{"formula": "TaVSe5", "sg": "I4mm", "xc": "PBE", "electronic density of states near the Fermi level (within about 0.2 eV) [states/eV per atom]": 0.565, "spin polarization near E_F [%]": 37.63, "highest spin moment of any atom [μ_B]": 0.914}
{"formula": "NbTi3Si4", "sg": "Pmmm", "case": "+2.4% biaxial strain in the (001) plane, other dimensions held", "xc": "PBE", "electronic density of states near the Fermi level (within about 0.2 eV) [states/eV per atom]": 0.623}
{"formula": "FeIrNi2", "sg": "Fm-3m", "xc": "WC", "remark": "doubtful", "electronic density of states near the Fermi level (within about 0.2 eV) [states/eV per atom]": 1.455, "Fermi-surface average of v_F [10⁵ m/s]": 2.955}
{"formula": "Ca2Pb3Si3", "sg": "#115", "xc": "PBE+SOC", "electronic density of states near the Fermi level (within about 0.2 eV) [states/eV per atom]": 0.377}
{"formula": "elemental sodium (Na)", "sg": "#12", "xc": "PW91", "electronic density of states near the Fermi level (within about 0.2 eV) [states/eV per atom]": 0.456, "Fermi-surface average of v_F [10⁵ m/s]": 10.38, "direction-averaged Drude plasma frequency [eV]": 6.143, "ρ_0λ averaged over transport directions [10⁻¹⁶ Ω m²]": 14.04, "total energy with respect to the body-centered cubic phase [meV per atom]": -3.76, "experiment": "Na (Im-3m): plasma energy 5.7 eV (by fitting optical data)"}
{"formula": "NbTiMoN3", "sg": "#38", "case": "+1.6% biaxial strain in the (001) plane", "xc": "LAK", "electronic density of states near the Fermi level (within about 0.2 eV) [states/eV per atom]": 0.081}
{"formula": "delta-bismuth trioxide", "sg": "#224", "xc": "TPSS", "remark": "doubtful", "electronic density of states near the Fermi level (within about 0.2 eV) [states/eV per atom]": 0.359}
{"formula": "ordered W0.5Mo0.5C", "sg": "#194", "case": "+0.75% biaxial strain in the (0001) plane", "xc": "PBE", "electronic density of states near the Fermi level (within about 0.2 eV) [states/eV per atom]": 0.298}
{"formula": "TaSn2S3Se3", "sg": "#156", "case": "at 1.5 GPa", "xc": "optB88-vdW", "electronic density of states near the Fermi level (within about 0.2 eV) [states/eV per atom]": 0.275}
{"formula": "In2NAs", "sg": "R3m", "xc": "PBE", "electronic density of states near the Fermi level (within about 0.2 eV) [states/eV per atom]": 0.196}
{"formula": "La2Ag4AlGa", "sg": "#166", "case": "on the lattice of La2Ag4PbGa", "xc": "PBEsol", "electronic density of states near the Fermi level (within about 0.2 eV) [states/eV per atom]": 0.423}
{"formula": "ordered Hf0.5Ti0.5C", "sg": "#166", "xc": "PBE", "electronic density of states near the Fermi level (within about 0.2 eV) [states/eV per atom]": 0.150, "Fermi-surface average of v_F [10⁵ m/s]": 5.821}
{"formula": "Fe3Si", "sg": "Pm-3m", "xc": "r²SCAN", "electronic density of states near the Fermi level (within about 0.2 eV) [states/eV per atom]": 0.486, "Fermi-surface average of v_F [10⁵ m/s]": 4.740, "spin polarization near E_F [%]": -1.15, "highest spin moment of any atom [μ_B]": 2.605, "experiment": "Fe3Si (DO3 ordered, Fm-3m): ordered moment 1.35 μB (for Fe, polarized neutron diffraction)"}
{"formula": "Ta2VRu3Si3", "sg": "#38", "case": "on the lattice of Zr2VRu3Si3", "xc": "PBEsol", "electronic density of states near the Fermi level (within about 0.2 eV) [states/eV per atom]": 0.876, "spin polarization near E_F [%]": 12.16, "highest spin moment of any atom [μ_B]": 0.877}
{"formula": "La2AlAs3", "sg": "#187", "xc": "r²SCAN", "electronic density of states near the Fermi level (within about 0.2 eV) [states/eV per atom]": 0.364}
{"formula": "BaSrRu2O6", "sg": "#123", "xc": "optB86b-vdW", "electronic density of states near the Fermi level (within about 0.2 eV) [states/eV per atom]": 0.532, "spin polarization near E_F [%]": 2.85, "highest spin moment of any atom [μ_B]": 1.206}
{"formula": "TiW2", "sg": "#65", "case": "-0.75% biaxial strain in the (001) plane", "xc": "revPBE", "electronic density of states near the Fermi level (within about 0.2 eV) [states/eV per atom]": 0.965, "energy relative to the unstrained structure [meV per atom]": 1.860, "half-trace of the in-plane stress tensor (compression negative) [GPa]": -2.520}
{"formula": "PbGe4", "sg": "#119", "case": "+2.4% biaxial strain in the (001) plane", "xc": "r²SCAN", "remark": "doubtful", "electronic density of states near the Fermi level (within about 0.2 eV) [states/eV per atom]": 0.081}
{"formula": "LiMgPdSn-type MnFeCoSi", "xc": "LDA", "electronic density of states near the Fermi level (within about 0.2 eV) [states/eV per atom]": 1.028, "Fermi-surface average of v_F [10⁵ m/s]": 1.527, "spin polarization near E_F [%]": 35.73, "highest spin moment of any atom [μ_B]": 2.222, "experiment": "ordered moment 2.22 μB (polycrystal, for Mn, 295 K, XMCD sum rules)"}
{"formula": "Pb5C3Ge2", "sg": "#119", "case": "at 3 GPa", "xc": "r²SCAN", "electronic density of states near the Fermi level (within about 0.2 eV) [states/eV per atom]": 0.297}
{"formula": "TiSn2", "sg": "#140", "case": "on the lattice of MnSn2", "xc": "PBE", "electronic density of states near the Fermi level (within about 0.2 eV) [states/eV per atom]": 0.821}
{"formula": "Cr3GaO", "sg": "Pm-3m", "case": "on the lattice of Cr3GaN", "xc": "PW91", "electronic density of states near the Fermi level (within about 0.2 eV) [states/eV per atom]": 0.923, "highest spin moment of any atom [μ_B]": 0.000}
{"formula": "Hf2Ti2C3N", "sg": "#166", "case": "+2% biaxial strain in the (0001) plane, other dimensions held", "xc": "PBEsol", "electronic density of states near the Fermi level (within about 0.2 eV) [states/eV per atom]": 0.153, "energy relative to the unstrained structure [meV per atom]": 16.84, "half-trace of the in-plane stress tensor (compression negative) [GPa]": 12.01}
{"formula": "half-Heusler MgCuBi", "case": "+0.75% biaxial strain in the (110) plane", "xc": "r²SCAN", "electronic density of states near the Fermi level (within about 0.2 eV) [states/eV per atom]": 0.159, "Fermi-surface average of v_F [10⁵ m/s]": 7.338, "energy relative to the unstrained structure [meV per atom]": 0.984, "half-trace of the in-plane stress tensor (compression negative) [GPa]": 0.924}